Simulation summary

Calculations on rock-salt calcium telluride with PET-MAD-S 1.6 (machine-learned potential) (remark: without LO-TO splitting) yield a maximum zone-center phonon frequency (no LO-TO splitting) of 157 cm-1.
Calculations on rhombohedral Au₂In₃Sb (R3m) with PET-OMAD-S (machine-learned potential) (remark: without LO-TO splitting) yield a maximum zone-center phonon frequency (no LO-TO splitting) of 129 cm-1.
With Stillinger-Weber (force field), we obtain for rhombohedral ordered Hg₀.₅Zn₀.₅S (R3m) (at 2 GPa) (remark: without LO-TO splitting) a maximum zone-center phonon frequency (no LO-TO splitting) of 462 cm-1.
Calculations on cubic O₈SiZr₃ (P-43m) (on the lattice of Zr3TiO8) with GGA-PBEsol (remark: without LO-TO splitting) yield a maximum zone-center phonon frequency (no LO-TO splitting) of 782 cm-1.
Calculations on hexagonal ordered Ge₀.₅Si₀.₅O₂ (P6₃) (on the lattice of SnSiO4) with rigid-ion Morse (force field) (remark: doubtful; without LO-TO splitting) yield a maximum zone-center phonon frequency (no LO-TO splitting) of 819 cm-1.
With MACE-MPA-0 (machine-learned potential), we obtain for monoclinic Nb₇NiSi₈ (Pm) (remark: without LO-TO splitting) a maximum zone-center phonon frequency (no LO-TO splitting) of 406 cm-1.
With PBE+D3(BJ), we obtain for MgCdTe2 (P-4m2) (-1.2% uniaxial strain along [001]) (remark: without LO-TO splitting) a maximum zone-center phonon frequency (no LO-TO splitting) of 273 cm-1.
Measurements on unstrained ClCu3S3Te (R3m) find a highest zone-centre phonon of 359 cm⁻¹ (powder, Raman). With GGA-PBE, we obtain for rhombohedral ClCu₃S₃Te (R3m) (+1.6% biaxial strain in the (0001) plane) (remark: without LO-TO splitting) a maximum zone-center phonon frequency (no LO-TO splitting) of 321 cm-1.